Calculated properties

ordered GaAs0.8Sb0.2 (space group Cm), +3% axial strain in the [010] direction by HSE06@PBE (remark: doubtful: a single step from semilocal orbitals may not be sound here) => theoretical band gap 0.64 eV
ScRh3C (space group Pm-3m) by DFT-LDA => theoretical band gap 0.00 eV
CuPt-ordered GaP0.5As0.5 by HSE06@PBE => theoretical band gap 1.81 eV; vs experiment: GaP0.5As0.5 (alloy, F-43m): band gap 2.0 eV (300 K)
LuTaO4 (space group Cmmm) by SCAN => theoretical band gap 3.14 eV
PtPdNiSi6 (space group Imm2) by r2SCAN+rVV10 => theoretical band gap 0.00 eV
GeSi7C8 (space group P3m1) by DFT (PBEsol) => theoretical band gap 1.87 eV
TaSbO5 (space group I4mm) by HSE06 hybrid DFT => theoretical band gap 3.50 eV
InGaAlP3 (space group Cm), under 2 GPa by HSE06@PBE => theoretical band gap 2.21 eV
α-Si3N4 (space group P31c), under biaxial strain of +1% in the (11-20) plane by GFN1-xTB (tight binding) => theoretical band gap 4.76 eV; vs experiment: unstrained Si3N4 (P31c): optical gap 5.6 eV (powder, diffuse reflectance edge)
KAgVF6 (space group F-43m) by PBE+U => theoretical band gap 0.00 eV
GeSi5 (space group Imm2), +3% uniaxial strain along [001], other dimensions held by GW (G0W0@PBE) => theoretical band gap 0.92 eV
K5CuSe3 (space group P-62m) by MS2 => theoretical band gap 0.78 eV